DFT results

1. Os$_{4}$CuV$_{5}$ in No. 123: DFT (r2SCAN) C$_{33}$ 326.5 GPa, C$_{44}$ 131.1 GPa, polycrystalline Poisson's ratio ν (Hill average) 0.333, longitudinal wave speed c$_{L}$ in a polycrystal 5.568 km/s, v$_{t}$ (polycrystal) 2.784 km/s, elastic-constant Debye temperature T$_{D}$ 392.2 K
2. YNi2 in Fd-3m: DFT (r2SCAN) volume per atom 15 Å³/atom; vs experiment: volume 15.04 Å³/atom (diffraction)
3. 8H-silicon carbide in No. 186, under +3.6% shear between [11$\bar{2}$0] and [1$\bar{1}$00]: GW (G0W0@HSE06) calculated bandgap 2.5 eV; vs experiment: unstrained SiC (8H, P63mc): band gap 2.86 eV (indirect, exciton gap)
4. NbV2As in Cmcm, on the lattice of NbV2P: DFT (r2SCAN) near-Fermi-level density of states (DOS, window half-width ≈ 0.2 eV) 0.578 states/eV per atom
5. Ti$_{3}$Ge in No. 223: DFT-PBEsol crystallographic density D$_{x}$ 5.800 g/cm^3, ⟨d$_{NN}$⟩ 2.566 Å, lattice parameter along the a axis 4.984 Å, mean distance d$_{avg}$ of the 14 nearest atoms from the Ti site 2.896 Å
6. FeNi5As in P4/mmm: DFT-PBEsol (remark: without LO-TO splitting) maximum zone-center phonon frequency (no LO-TO splitting) 304 cm^-1
7. ordered Cd$_{0.25}$Zn$_{0.5}$Hg$_{0.25}$Se$_{0.75}$Te$_{0.25}$ in No. 9: DFT (r2SCAN) E$_{f}$ -0.6 eV/atom
8. Ni$_{2}$CoNb$_{2}$Si$_{4}$ in No. 156: DFT-PBEsol volume per atom 14 Å³/atom
9. Ge$_{6}$SnSSe$_{6}$ in No. 160: r2SCAN+rVV10 calculated bandgap 0.3 eV
10. ordered Cd$_{0.125}$Mg$_{0.375}$Zn$_{0.5}$Se in No. 156: PET-OMAD-S (machine-learned potential) polycrystalline shear modulus in the Voigt-Reuss-Hill approximation 18.67 GPa, VRH Young's modulus 50.18 GPa, C$_{11}$ 79.80 GPa, C$_{12}$ 42.35 GPa, C$_{13}$ 35.57 GPa, C$_{33}$ 95.60 GPa
11. Ag$_{2}$W$_{2}$NbMo$_{3}$ in No. 25, at 3 GPa: HSE12 (remark: doubtful: it relaxed to a cell whose proportions differ from the given one's by over 8%) calculated bandgap 0.0 eV
12. TaHfCSi in No. 160: DFT (r2SCAN) E$_{f}$ -0.6 eV/atom
13. AlFe$_{3}$Ti$_{2}$ in No. 123, [001] axis strained uniaxially by +3%: MS2 calculated bandgap 0.0 eV
14. Al$_{2}$PdFe in No. 123: r2SCAN-L volume per atom 13 Å³/atom
15. Ni$_{2}$CoMo in No. 123: MACE-MPA-0 (machine-learned potential) volume per atom 12 Å³/atom
16. LuBiO4 in P21/c: PBE0 calculated bandgap 3.1 eV
17. TaV7 in I4/mmm: HSE12s+SOC calculated bandgap 0.0 eV
18. Tl2MnSiTe4 in I-42m: DFT-PBEsol volume per atom 29 Å³/atom
19. InWO$_{4}$ in No. 65, [010] axis strained uniaxially by -2%: MACE-MPA-0 (machine-learned potential) total energy per atom referenced to zero strain 3.781 meV/atom, applied uniaxial stress (σ > 0 for tension) -4.878 GPa
20. BiSF in No. 186: rev-vdW-DF2 K$_{0}$ 55 GPa
21. α-gallium(III) oxide in No. 167, biaxially strained by +1.2% in the (10$\bar{1}$0) plane: hybrid DFT (HSE06) cell parameter along the c axis 13.62 Å, crystallographic density D$_{x}$ 6.344 g/cm^3, ⟨d$_{NN}$⟩ 1.927 Å, minimum first-shell distance around O 1.926 Å, longest O–X distance (X = first-shell neighbor) 2.104 Å, strain perpendicular to the (10$\bar{1}$0) plane -0.934 %; vs experiment: unstrained Ga2O3 (corundum, R-3c): density 6.44 g/cm³ (calculated from unit cell); unstrained Ga2O3 (α (corundum type), R-3c): a = 4.979, c = 13.429 Å (297 K, X-ray diffraction)
22. Mg2PtPd3 in Cmmm, +1.5% biaxial strain in the (001) plane: hybrid DFT (HSE06) volume per atom 16 Å³/atom
23. RbKSc2Sb2O in I4mm, no. 107: SevenNet-l3i5 (machine-learned potential) (remark: without LO-TO splitting) maximum zone-center phonon frequency (no LO-TO splitting) 291 cm^-1
24. SiO$_{2}$ (silica) in No. 19: PET-OMAD-S (machine-learned potential) volume per atom 15 Å³/atom; vs experiment: SiO2 (P3221): volume 12.57 Å³/atom (diffraction)